Computed values

At the PBEsol+D3(BJ) level, monoclinic AlGa6InN8 (space group Cm, No. 8) shows a directional harmonic mean hole mass ⟨1/mh*⟩⁻¹ of 0.516 m_e.
At the rSCAN level, Ca3PbSe (space group Pm-3m) (at 1 GPa) (remark: doubtful: differences from other cells or methods may come from unequal k-meshes, smearings or other settings) shows a polycrystalline longitudinal sound velocity of 4.044 km/s, a vt (polycrystal) of 2.421 km/s and a ΘD (elastic) of 250.9 K.
At the GGA-PBEsol level, Ta3CN2 (space group Amm2) (+1.5% biaxial strain in the (010) plane, other dimensions held) (remark: doubtful: the average over energy may be far from the value at the Fermi level itself, and can even change the other way) shows a density of states within about 0.2 eV of the Fermi energy of 0.220 states/eV per atom.
At the MACE-MPA-0 (machine-learned potential) level, monoclinic AlFeBi2O6 (space group C2/m, No. 12) shows an arithmetic mean of the Voigt and Reuss shear moduli of 68.91 GPa, a Hill Young's modulus EH of 171.0 GPa, an isotropic Poisson ratio (VRH) of 0.241, a polycrystalline longitudinal sound velocity of 4.974 km/s, a vt (polycrystal) of 2.907 km/s and a ΘD (elastic) of 417.4 K.
According to GGA-PBE, orthorhombic Zn4CdSSe4 (space group Imm2, No. 44) has a CBM effective mass of 0.09 m_e.
At the GGA-PBE level, monoclinic AlIn2ScO6 (space group Cm, No. 8) shows a volume per atom of 12.2 Å^3/atom.
At the HSE06@PBE level, ZnGeCl6 (space group R-3) shows a theoretical bandgap energy of 2.43 eV.
According to WC, PdPt2 (space group P-3m1) has a density of states within about 0.2 eV of the Fermi energy of 1.897 states/eV per atom and a mean magnitude of the group velocity on the Fermi surface of 3.483 10⁵ m/s.
At the HSE06@PBE level, a 2D sheet of PbSnSSe (+1.5% in-plane biaxial strain) (remark: doubtful) shows an IP of 5.04 eV.
According to PBE+U, Rb3Mn2NiF9 (space group P63/mmc) has an a-axis lattice constant of 6.072 Å and a cell parameter along the c axis of 14.91 Å.
According to GW (G0W0 from PBE), cubic aluminum trichloride (space group Pm-3m, No. 221) has a theoretical direct band gap of 3.499 eV.
At the GGA-PBEsol level, orthorhombic cobalt arsenide (space group Cmc21, No. 36) shows a volume per atom of 13.2 Å^3/atom. Experiment gives CoAs (Cmcm) a volume of 13.43 Å³/atom (diffraction).